Calculated properties

Co1 Fe1 Si1 Ti1 (F-43m, cubic), with the lattice vectors of CrFeCoSi by PBEsol => lowest optical phonon at the zone centre (negative if imaginary) 273.2 cm⁻¹
fergusonite LuNbO4 (C2/c) by HSE06+BSE (remark: doubtful) => binding energy of the lowest direct exciton 0.827 eV, refractive index at 589 nm with excitons 2.255
beta-InSe (P63/mmc), -0.5% uniaxial strain along [11-20] by rVV10 => lowest optical phonon at the zone centre (negative if imaginary) 16.27 cm⁻¹
Cd3 Ga1 In2 P3 Se3 (Cm, monoclinic) by r2SCAN+D3(BJ) => calculated smallest direct gap 0.993 eV
Ta3Al5 (Cmmm) by LDA => volume 15.7 Å³/atom
Hg1 Mg2 Se5 Zn2 (I-4m2, tetragonal), at p = 1 GPa by r2SCAN => volume 25.0 Å³/atom
Ag2 Cu1 Mg4 (R-3m, rhombohedral) by r2SCAN+SOC => density of states within about 0.2 eV of the Fermi level 0.289 states/eV per atom
Ir1 O4 Ta1 (I41md, tetragonal) by PBEsol => formation energy -1.90 eV/atom
F2 H1 Na3 (Immm, orthorhombic) by PBEsol => formation energy -1.88 eV/atom
Y2 Zn1 (P4/mmm, tetragonal) by r2SCAN => formation energy -0.25 eV/atom
BaPtS6 (P-1) by GW (G0W0 from HSE06) => calculated band gap 3.02 eV
K2FeGeTe4 (I-42m), +0.5% uniaxial strain along [001] by r2SCAN => lattice constant a 8.585 Å, lattice constant c 7.157 Å, density 4.515 g/cm³, mean distance to the nearest neighbour 2.876 Å, shortest distance from Ge to its first shell of neighbours 2.656 Å, longest distance from Ge to its first shell of neighbours 2.656 Å
Ca4 Se1 Sn2 Te7 (Pm, monoclinic) by PBEsol => lowest optical phonon at the zone centre (negative if imaginary) 23.51 cm⁻¹
C4 Co4 Lu1 Y3 (I-42m, tetragonal) by MACE-MPA-0 (machine-learned potential) => formation energy -0.36 eV/atom
zinc-blende CdS (F-43m) by r2SCAN+D4 => volume 25.1 Å³/atom; vs experiment: volume = 24.81 Å³/atom (diffraction)
ordered AlSb0.4As0.6 (Cm, monoclinic) by WC (remark: doubtful: it includes the strain energy of another functional's geometry) => formation energy -0.32 eV/atom
As1 Li1 Zn1 (Cmc21, orthorhombic) by HSE06 => calculated band gap 1.27 eV; vs experiment: As1 Li1 Zn1 (F-43m): band gap = 1.51 eV (300 K, optical absorption edge)
trigonal GeSb4Te7, +0.8% axial strain in the [1-100] direction by r2SCAN+rVV10 => energy relative to the unstrained cell 0.392 meV/atom, uniaxial stress, positive in tension 0.497 GPa
Hf1 Li1 Rh1 Si1 (F-43m, cubic) by PBEsol => static dielectric constant 26.6
Ge1 La2 Ni3 (P-6m2, hexagonal) by HSE06 => density of states within about 0.2 eV of the Fermi level 0.450 states/eV per atom
Pd1 Pt1 Ta2 (Cmmm, orthorhombic), under biaxial strain of +1.5% in the (001) plane by HSEsol => volume 16.0 Å³/atom
Ge2 Hf2 Ni1 Pt1 (P-4m2, tetragonal) by optB88-vdW => formation energy -0.84 eV/atom
Al2 Ca2 O5 (Fmmm, orthorhombic) by MN15 => calculated band gap 6.82 eV
Cd1 Ge1 Na2 Se4 (I-4, tetragonal) by r2SCAN+D3(BJ)-ATM => hole mass (harmonic mean over directions) 0.569 m_e
Co1 Ta2 (I4/mcm, tetragonal), under biaxial strain of +1% in the (110) plane by MS0 (remark: doubtful: the average over energy may be far from the value at the Fermi level itself, and can even change the other way) => density of states within about 0.2 eV of the Fermi level 0.871 states/eV per atom
Cd1 Mg1 S1 Te1 (P3m1, trigonal) by vdW-DF3-opt2 => volume 29.1 Å³/atom
Sr3Sc2Au2O5Se2 (I4/mmm) by MACE-MPA-0 (machine-learned potential) => elastic constant C44 23.26 GPa, Poisson's ratio (Hill average) 0.329, longitudinal speed of sound in a polycrystal 4.414 km/s, transverse speed of sound in a polycrystal 2.228 km/s, elastic Debye temperature 288.3 K
Ga2 Mg3 O6 (R3m, rhombohedral), under biaxial strain of -2.4% in the (0001) plane, other dimensions fixed by r2SCAN => lowest optical phonon at the zone centre (negative if imaginary) 61.74 cm⁻¹, mean electronic relative permittivity 3.254, long-wavelength refractive index (mean over directions) 1.804, birefringence (extraordinary less ordinary index) -0.044
B2 Ba4 Br1 Cl1 O6 (P3m1, trigonal) by PBEsol => mean electron effective mass 0.49 m_e
ilmenite-type MgGeO3 by PBEsol => lattice constant a 4.962 Å, lattice constant c 13.76 Å, density 4.923 g/cm³, mean distance to the nearest neighbour 1.902 Å, mean distance from Mg to its 6 nearest neighbours 2.099 Å; vs experiment: a = 4.937, c = 13.741 Å (298 K, X-ray powder diffraction), density = 4.97 g/cm³ (ilmenite)
Bi1 Li3 Se4 (Cmmm, orthorhombic) by rev-vdW-DF2 => density of states within about 0.2 eV of the Fermi level 0.238 states/eV per atom
Ba1 C1 Cs1 F1 O3 (P-6m2, hexagonal) by SCAN+rVV10 (remark: doubtful) => hole mass (harmonic mean over directions) 5.040 m_e